As2SeOBr2 (space group Pm)
functional: rVV10
volume: 25 Å³ per atom

Pt2Mo (space group Immm)
functional: SevenNet-l3i5 (machine-learned potential)
volume: 15 Å³ per atom
expt.: volume 14.77 Å³/atom (diffraction)

Mg2Sc6O (space group Fm-3m), at 4.5 GPa
functional: MS-B86bl
volume: 20 Å³ per atom

GaIn5N5As (space group Cm), +1% biaxial strain in the (001) plane
functional: GGA-PBEsol
volume: 17 Å³ per atom

MnAg2Sr2O2Se2 (space group I4/mmm)
functional: HSE06
volume: 19 Å³ per atom

Pb3Ge5Se2Te6 (space group Cm), -0.5% uniaxial strain along [100]
functional: PET-OMat-S (machine-learned potential)
volume: 30 Å³ per atom

Zr2W3Ni (space group C2), at 8 GPa
functional: SevenNet-l3i5 (machine-learned potential)
volume: 17 Å³ per atom

ZrV4C4 (space group I4/m)
functional: N12
volume: 10 Å³ per atom

NiRh2ScB (space group P4/mmm)
functional: r²SCAN
volume: 13 Å³ per atom

ZrMoW (space group Imma)
functional: GGA-PBEsol
volume: 18 Å³ per atom

PtFe2Ti3 (space group P4/mmm)
functional: rSCAN
volume: 14 Å³ per atom

C10H8Cl2CuI2N2 (space group P-1), +1.5% uniaxial strain along [100]
functional: rVV10
volume: 13 Å³ per atom
expt.: unstrained C10H8Cl2CuI2N2 (P-1): volume 13.66 Å³/atom (120 K, diffraction)